First-principles data

compound; symmetry; case; theory; result; lab value
Na4Zn3V3O12Cl; P63, #173; -; r²SCAN; magnetization M 0.00 μB per atom; -
Be3Al2Si6O18 beryl; -; -; r²SCAN; E_form -3.08 eV/atom; formation enthalpy = -9007 kJ/mol (beryl, 298 K)
Li2AgAu; Fm-3m; -; PBEsol; magnetization M 0.00 μB per atom; -
TlNbI3Br3; R3, #146; start: HSE06; G₀W₀@HSE06 (with r²SCAN's spin-orbit coupling added); "smallest direct quasiparticle gap from G0W0 on top of HSE06, including SOC 1.72 eV; minimum direct gap minus fundamental gap (G0W0 on HSE06, with spin-orbit coupling) 0.00 eV"; -
TiSnO4; I41md; -; r²SCAN; magnetization M 0.00 μB per atom; -
BaMg2Ga2N4; C2/m, #12; temperature: 300; Boltzmann equation in PET-MAD, on a structure that the potential relaxed and DFT didn't; "relative coherence contribution to the lattice thermal conductivity at 300 K (BTE, machine-learned potential) 3.00 %; fraction of the scattering of heat-carrying phonons arising from four-phonon (4ph) processes at 300 K in a Boltzmann transport calculation with a machine learning interatomic potential (MLIP) 7.0 %; MLIP-BTE mean free path Λ50 at 50% thermal conductivity accumulation at 300 K 46.0 nm; lattice thermal conductivity κa at 300 K (Boltzmann transport, ML potential) 6.95 W m-1 K-1; κL along b at 300 K (BTE, MLIP) 11.36 W m-1 K-1; c-axis κ_lat at 300 K from Boltzmann transport with a machine-learned force field 5.91 W m-1 K-1"; -
LiPd3H4; I4/mmm, #139; -; r²SCAN; magnetization M 0.00 μB per atom; -
ZnB2Se4; Pc, #7; -; r²SCAN+rVV10; calculated direct gap Eg^dir 2.49 eV; -
MgTi4B4N3; P-3m1, #164; -; r²SCAN; E_form -1.33 eV/atom; -
Mn2MoGe; I4/mmm, #139; -; r²SCAN+rVV10; "ρ 8.21 g cm⁻³; decomposition energy (negative if stable) 108 meV atom⁻¹; cohesive energy (E_coh) 4.31 eV/atom; Fermi-level density of states 0.50 per eV per atom"; -
BiCuO2; P21/m, #11; -; r²SCAN+rVV10; E_form -1.00 eV/atom; -
CdZn3S4; P-43m, #215; -; TASK; calculated min. direct gap minus Eg (TASK mGGA) 0.00 eV; -
TlPbF3; R3m, #160; -; HSE06 with spin-orbit coupling; calculated E_gap 4.17 eV; -
Zn2Si5O12; P212121, #19; -; r²SCAN; B0 38 GPa; -
Li2CaSnGeTe4; Cm, #8; -; r²SCANh; calculated E_gap 1.45 eV; -
Sr6Sn2N; Fm-3m, #225; (111) surface plane; r²SCAN; surface formation energy 0.62 J/m2; -
Heusler TmPd2Sn; -; -; r²SCAN; volume per atom 18.7 Å3/atom; volume = 19.14 Å³/atom (diffraction)
Rb2PbCdBr4Cl2; P21/c, #14; -; HSE06; calculated E_gap 3.39 eV; -
MgZr2N3; C2/m, #12; (131) surface plane; r²SCAN; surface formation energy 1.35 J/m2; -
AsP; R3m; -; r²SCAN+rVV10; calculated E_gap 1.10 eV; P0.5As0.5 (alloy, Cmce): band gap = 0.26 eV (absorption edge from polarised infrared reflection)
ScIrTe; Pnma, #62; (111) surface plane; r²SCAN+rVV10; surface formation energy 0.87 J/m2; -
Pb4Sn2Ta2O13; Imm2; (101) surface; r²SCAN; surface formation energy 0.89 J/m2; -
tetragonal Fe3B; I-4; (110) surface; r²SCAN; surface formation energy 2.34 J/m2; -
B1 indium phosphide; -; -; a calculation of the electrons' pair interaction (RPA screening on LDA's bands); screened Coulomb interaction parameter μ 0.35; -